NiPd$_2$Cu$_3$P$_6$ (R-3, No. 148) by PBEsol -> volume per atom 14.1 Å^3/atom
TiTa$_3$V$_2$N$_6$ (R32, No. 155) by PBEsol -> volume per atom 9.6 Å^3/atom
MgNi$_2$Al (P4/mmm, No. 123), +2.25% uniaxial strain along [110] by LDA -> volume per atom 12.4 Å^3/atom
La2TeS (P63/mmc) by PET-MAD-S 1.6 (machine-learned potential) -> volume per atom 29.7 Å^3/atom
Mn$_3$PtAs (P-4m2, No. 115) by SevenNet-0 (machine-learned potential) -> volume per atom 17.8 Å^3/atom
Pd$_2$B (C2/m, No. 12) by r2SCAN -> volume per atom 12.0 Å^3/atom; vs measured: Pd2B (Pnnm): volume = 12.47 Å³/atom (diffraction)
Li2Al2SeS3 (C2) by MACE-MPA-0 (machine-learned potential) -> volume per atom 21.0 Å^3/atom
BaLaRu$_2$Ge$_2$ (P4mm, No. 99) by r2SCAN -> volume per atom 24.9 Å^3/atom
A15 V3Pt (Pm-3n) by MEAM (force field) -> volume per atom 14.0 Å^3/atom; vs measured: volume = 13.89 Å³/atom (diffraction)
Ir2SbAsTe2 (Pm) by LDA -> volume per atom 21.4 Å^3/atom
Ba4Ca3ScSb4 (I-42m) by vdW-DF3-opt1 -> volume per atom 34.5 Å^3/atom
Mg$_3$Y$_6$Cu$_2$Ni (Cmmm, No. 65), +0.5% biaxial strain in the (010) plane by PET-OMat-S (machine-learned potential) -> volume per atom 24.0 Å^3/atom